Simulation summary

PW91 run on Li2CN2 (space group I4/mmm, tetragonal), at 9 GPa finished: electron effective mass = 0.68 electron masses
DFT-PBEsol run on TiSi3C4 (space group P-4m2, tetragonal), +2% biaxial strain in the (001) plane, other dimensions held finished: electron effective mass = 0.38 electron masses
GLLB-SC run on B3N2P (space group I-4m2) finished: electron effective mass = 0.45 electron masses
DFT-PBEsol run on CuRhO2 (space group R-3m), on the lattice of CuAlO2 finished: electron effective mass = 0.48 electron masses
DFT (LDA) run on GaBP2 (space group P-4m2, tetragonal) (remark: doubtful: the gap is so narrow that the bands may be inverted) finished: electron effective mass = 0.25 electron masses
DFT-PBE run on C (space group Fd-3m, cubic), +1.6% biaxial strain in the (001) plane finished: electron effective mass = 0.40 electron masses; vs experiment: unstrained C (diamond, Fd-3m): electron mass 0.386 m_e (single crystal, conductivity, time-resolved cyclotron resonance)
LDA (VWN) run on BeZnS2 (space group P3m1), +3% uniaxial strain along [0001] (remark: doubtful) finished: electron effective mass = 0.24 electron masses
revPBE+D3(BJ) run on cubic ZnS, +0.8% biaxial strain in the (001) plane finished: electron effective mass = 0.18 electron masses; vs experiment: unstrained ZnS (F-43m): electron mass 0.2 m_e (infrared cyclotron resonance in pulsed fields)
DFT-PBEsol run on CaZn2As2 (space group P-3m1, trigonal) finished: electron effective mass = 0.20 electron masses
PBEsol+D3 run on rutile MgF2 (space group P4_2/mnm, tetragonal) finished: electron effective mass = 0.52 electron masses
RPBE run on Ga2AlP3 (space group I-4m2, tetragonal) finished: electron effective mass = 0.14 electron masses
DFT (LDA) run on ScGaN2 (space group P3m1, trigonal) finished: electron effective mass = 0.27 electron masses
DFT-PBEsol run on ScAlN2 (space group P3m1), on the lattice of ScGaN2 finished: electron effective mass = 1.18 electron masses
DFT-r2SCAN run on NaCl-type BaTe, +2% biaxial strain in the (001) plane, other dimensions held (remark: doubtful) finished: electron effective mass = 0.40 electron masses
optB86b-vdW run on cristobalite-type BPO4, +0.5% biaxial strain in the (001) plane finished: electron effective mass = 0.58 electron masses
DFT-PBEsol run on Li2ClF (space group P4/mmm, tetragonal) finished: electron effective mass = 0.53 electron masses